Computed values

CuAu2SbSe4 (space group I-4) / PBEsol / formation enthalpy -0.01 eV per atom
La4PAsSb2 (space group P2/m, #10), uniaxial strain ε = +0.5% along [001] / r2SCAN (remark: without LO-TO splitting) / highest phonon wavenumber at q = 0 (without LO–TO splitting) 204 1/cm
GaBrI2 (space group C2/m, #12), at 4.5 gigapascals / HISS+SOC / calculated electronic band gap 3.21 eV
LaBrClI (space group Pm, #6) / PBEsol / lowest ω_opt(Γ) (< 0 if imaginary) 62.49 1/cm
PtZrSSe3 (space group P3m1, #156), ε_biax = +2.25% in the (0001) plane, all other strains zero / r²SCAN+D3(BJ) / ΔE vs. the undeformed cell 12.58 meV/atom / average of the two in-plane principal stresses (tension taken as positive) 3.751 GPa
AlMg2AgTe4 (space group I-42m, #121), at 1.5 gigapascals / HSE06 / calculated electronic band gap 2.78 eV
Au5Pt (space group Cmmm, #65), (100) in-plane biaxial strain of -3.6% / LDA / DOS within ~0.2 eV of EF 0.277 states/eV per atom
SnIn (space group P4/mmm, #123) / SevenNet-0 (machine-learned potential) / lowest ω_opt(Γ) (< 0 if imaginary) 20.12 1/cm
TaAgAl (space group P4/nmm) / r2SCAN / DOS within ~0.2 eV of EF 0.437 states/eV per atom / intraband plasma frequency ωp (isotropic average) 4.582 eV / in-plane Drude plasma frequency 5.435 eV / c-axis Drude plasma frequency 1.974 eV / ⟨ρλ⟩ (orientational average) 14.77 10⁻¹⁶ Ω m² / in-plane ρ0 × λ (⊥ c) 10.56 10⁻¹⁶ Ω m²
CuTi3 (space group Pm-3n, #223) / r2SCAN / Poisson's ratio (Voigt–Reuss–Hill average) 0.317 / isotropic aggregate VP 6.028 km/s / vt (polycrystal) 3.124 km/s / θD^el 418.2 K
chalcopyrite AlAgTe2, ε = +1.6% along [110], all other strain components zero / HSE06 / calculated Eg^dir 1.989 eV; vs experiment: unstrained AlAgTe2 (chalcopyrite, I-42d): band gap 2.27 eV (direct)
PtSrO3 (space group Cmcm, #63) / PET-OMat-S+D3(BJ) (machine-learned potential) (remark: without LO-TO splitting) / highest phonon wavenumber at q = 0 (without LO–TO splitting) 611 1/cm
ZnCo2ZrHf (space group Imm2, #44) / HSE12s / θD^el 257.7 K
Sc3GaN4 (space group Pmmm), +2.4% biaxial strain in the (010) plane / PBEsol on HSE06 bands with spin–orbit coupling / directionally averaged electron mobility at 300 K 301.1 cm²/Vs / electron mobility μn (avg. in strained plane, T = 300 K) 405.2 cm²/Vs / 300 K electron mobility, perpendicular to the plane of strain 92.76 cm²/Vs / hole mobility μh at 300 K (averaged over directions) 142.5 cm²/Vs / mean mobility of holes parallel to the strained plane at 300 K 128.5 cm²/Vs / hole mobility μh normal to the plane of strain at 300 K 170.6 cm²/Vs
InRhPtHf (space group F-43m, #216) / r2SCAN / DOS within ~0.2 eV of EF 0.530 states/eV per atom / mean Fermi velocity ⟨vF⟩ 5.568 10⁵ m/s / intraband plasma frequency ωp (isotropic average) 5.176 eV / ⟨ρλ⟩ (orientational average) 11.02 10⁻¹⁶ Ω m²
Sc2TeSe (space group P-6m2, #187), uniaxial strain ε = +1.5% along [0001] / r2SCAN / in-plane ρ0 × λ (⊥ c) 25.49 10⁻¹⁶ Ω m² / ρλ product along [001] 17.98 10⁻¹⁶ Ω m² / ΔE vs. the undeformed cell 1.333 meV/atom / stress along the uniaxial loading direction (positive for tension) 1.256 GPa
MgBi2O6 (space group P-31m) / r²SCAN0 / calculated Eg^dir 3.145 eV; vs experiment: MgBi2O6 (P42/mnm): optical gap 1.61 eV (diffuse reflectance)
α-NaFeO2-type SrHfN2 (space group R-3m) / PET-MAD-S 1.6 (machine-learned potential) / volume per atom 14.1 Å³/atom
FeGe2 (space group I4/mcm, #140) / OFR2 / DOS within ~0.2 eV of EF 0.414 states/eV per atom / spin polarization P close to the Fermi level -0.85 % / maximum atom-resolved spin moment 1.526 μB; vs experiment: ordered moment 1.2 μB (for Fe)
Ba4SeS2Te (space group Pmmm, #47), uniaxial strain ε = +0.5% along [001] / PBEsol / lowest ω_opt(Γ) (< 0 if imaginary) 40.23 1/cm / orientationally averaged electronic relative permittivity εr,∞ 5.475 / isotropically averaged refractive index n(λ → ∞) 2.340
ThSi2-type YSi2 (space group I41/amd, #141), (110) in-plane biaxial strain of -1.5% / PBEsol (remark: without LO-TO splitting) / highest phonon wavenumber at q = 0 (without LO–TO splitting) 461 1/cm
ZnCdMg2O4 (space group P-4m2, #115), (001) in-plane biaxial strain of +1% / sX-LDA / calculated Eg^dir 2.783 eV
Nb2PbO6 (space group C2/m, #12), (001) in-plane biaxial strain of -1.5% / r2SCAN / ΔE vs. the undeformed cell 4.049 meV/atom / average of the two in-plane principal stresses (tension taken as positive) -2.905 GPa
MgRh2Si (space group Fm-3m) / WC / volume per atom 13.3 Å³/atom
VS2 (space group Pa-3, #205), in the MnS2 lattice / PBEsol / total magnetic moment per atom 0.45 μ_B/atom
Hg2Zn3PbS5Se (space group Cm, #8) / PET-MAD-S 1.6 (machine-learned potential) / B0 51 GPa
Al2Ga3N4P (space group Cm, #8) / r2SCAN (remark: without LO-TO splitting) / highest phonon wavenumber at q = 0 (without LO–TO splitting) 694 1/cm
AlGa2B2Sb5 (space group Cm, #8) / MS-PBEl / volume per atom 24.6 Å³/atom
V4Mg2CN (space group P-3m1, #164) / PBEsol / B0 130 GPa
AlNiMnW (space group F-43m, #216) / PBEsol / volume per atom 12.5 Å³/atom
Ba2MgInAl6 (space group C222) / BEEF-vdW / DOS within ~0.4 eV of EF 0.292 states/eV per atom / mixing energy relative to BaMgAl3 and BaInAl3 in the I-4m2 structure -8.278 meV/atom
CuCo3Pr2B4 (space group C222, #21) / SCAN+rVV10 / total magnetic moment per atom 0.46 μ_B/atom